Calculations on cubic Hf2Co6C (Fm-3m) (ferromagnetic) with HLE17 yield a total magnetic moment per atom of 0.21 Bohr magnetons per atom.

Measurements on VAu4 (I4/m) find a saturation moment per atom of 0.2 μB (0 K, approximate value, ordered alloy). Calculations on tetragonal VAu4 (I4/m) (↑↑↓ spin order) with vdW-DF2 yield a total magnetic moment per atom of 0.13 Bohr magnetons per atom.

Calculations on tetragonal Mn4FePtPd4 (P4mm) with DFT-HSE06 (remark: not the ground state) yield a total magnetic moment per atom of 2.23 Bohr magnetons per atom.

Calculations on tetragonal Ta2MnAu9 (P4/mmm) with DFT-r2SCAN yield a total magnetic moment per atom of 0.65 Bohr magnetons per atom.

With DFT (LDA), we obtain for MoVSeTe3 (P3m1) a total magnetic moment per atom of 0.13 Bohr magnetons per atom.

With r2SCAN+rVV10, we obtain for tetragonal ZrFe4Al8 (I4/mmm) (at a pressure of 5 GPa) a total magnetic moment per atom of 0.46 Bohr magnetons per atom.

Calculations on tetragonal Co3Al2Si (P4/mmm) (spins antiparallel between neighbouring (110) planes) with mBEEF yield a total magnetic moment per atom of 0.00 Bohr magnetons per atom.

Calculations on DyHgPb (F-43m) with DFT (LDA) yield a total magnetic moment per atom of 1.46 Bohr magnetons per atom.

With LDA (VWN), we obtain for Pu2Pt2Pb (P4/mbm) a total magnetic moment per atom of 2.04 Bohr magnetons per atom.

Experimentally, CuFeO2 (delafossite, rhombohedral, R-3m) has a saturation moment per atom of 1.25 μB (powder, in a saturating field, 8 K, pulsed-field magnetization). With MN15-L, we obtain for hexagonal CuFeO2 (P63/mmc) (parallel (FM) spin order) a total magnetic moment per atom of 1.25 Bohr magnetons per atom.

Calculations on Ag2MnSnS4 (I-4) with mBEEF yield a total magnetic moment per atom of 0.00 Bohr magnetons per atom.

Calculations on cubic CoNb (Pm-3m) with DFT-PBEsol yield a total magnetic moment per atom of 0.85 Bohr magnetons per atom.

With MS-B86bl, we obtain for orthorhombic Ce3Pt4Ge2Si2 (Immm) a total magnetic moment per atom of 0.13 Bohr magnetons per atom.

Calculations on trigonal NdAlSi2 (P-3m1) with DFT-HSE06 yield a total magnetic moment per atom of 0.77 Bohr magnetons per atom.

With DFT-PBEsol, we obtain for monoclinic V2MnSn5Si (C2) a total magnetic moment per atom of 0.13 Bohr magnetons per atom.

With DFT-PBEsol, we obtain for tetragonal YCo2Sb2 (I4/mmm) a total magnetic moment per atom of 0.29 Bohr magnetons per atom.

Calculations on C14H12CoN2O10 (P-1) with LDA+U (remark: doubtful: the run may have ended in a false, metastable or unconverged electronic or spin state) yield a total magnetic moment per atom of 0.03 Bohr magnetons per atom.

Calculations on trigonal BaIrPtO6 (P312) with DFT-r2SCAN yield a total magnetic moment per atom of 0.33 Bohr magnetons per atom.

With DFT-PBEsol, we obtain for tetragonal Cs2RuCl5Br (I4mm) a total magnetic moment per atom of 0.22 Bohr magnetons per atom.

Calculations on orthorhombic Mn3Ga2Si (Cmmm) (same cell size and shape as Mn3Al2Si) with OFR2 yield a total magnetic moment per atom of 1.20 Bohr magnetons per atom.

With rev-vdW-DF2, we obtain for triclinic FeGe2F6 (P-1) (-3% equibiaxial strain in (001)) a total magnetic moment per atom of 0.44 Bohr magnetons per atom.

With DFT-r2SCAN, we obtain for MnFe3Co3Pt (Pmm2) (+1.6% biaxial strain in the (010) plane) a total magnetic moment per atom of 2.27 Bohr magnetons per atom.

Calculations on trigonal Cr4Zn2CAs (P-3m1) with DFT-PBEsol yield a total magnetic moment per atom of 0.09 Bohr magnetons per atom.

Calculations on Co2NiPd (P4/nmm) with HISS yield a total magnetic moment per atom of 1.29 Bohr magnetons per atom.